1. LaAg3B2 (space group P6/mmm): GGA-PBEsol C33 173.1 GPa, C44 76.86 GPa, Drude plasma energy ħω_p averaged over directions 5.486 eV, ħω_p,ab 5.081 eV, Drude plasma energy ħω_p along the c axis 6.217 eV, direction-averaged ρλ 10.61 10⁻¹⁶ Ω m²
2. MgAg₂Zn (space group Fm-3m, no. 225): vdW-DF-C09 DOS within ~0.2 eV of EF 0.254 states/eV per atom, mean magnitude of the group velocity on the Fermi surface 13.75 10⁵ m/s
3. hexagonal La₂O₂S: r2SCAN meta-GGA volume per atom 20 A^3/atom [experiment: volume = 19.70 Å³/atom (diffraction)]
4. Hf3Be (space group P63/mmc): GGA-PBEsol E_f 0.1 eV/atom
5. B2 MoW: DFT-LDA volume per atom 15 A^3/atom
6. CdZnTe₂ (space group R3m, no. 160): PET-OMAD-S (machine-learned potential) (remark: without LO-TO splitting) highest optical phonon frequency at Γ 178 cm⁻¹
7. ScInN₂ (space group R-3m, no. 166): GGA-PBEsol bulk modulus B 196 GPa
8. GeC (space group R-3m, no. 166), under uniaxial strain of +1.2% in the [0001] direction: RPBE volume per atom 13 A^3/atom
9. NaInO₂ (space group R-3m, no. 166): GGA-PBEsol lowest Γ-point phonon frequency excluding acoustic modes (imaginary reported as negative) -113.8 cm⁻¹
10. SiGeO₄ (space group I4₁md, no. 109): r2SCAN meta-GGA volume per atom 9 A^3/atom
11. B1 LaS, +2% (001) biaxial strain: r2SCAN meta-GGA volume per atom 26 A^3/atom [experiment: unstrained LaS (Fm-3m): volume = 25.08 Å³/atom (diffraction)]
12. rhombohedral Al₄C₃: PET-OMAD-S (machine-learned potential) (remark: without LO-TO splitting) highest optical phonon frequency at Γ 845 cm⁻¹ [experiment: highest zone-centre phonon = 864.4 cm⁻¹ (powder, Raman)]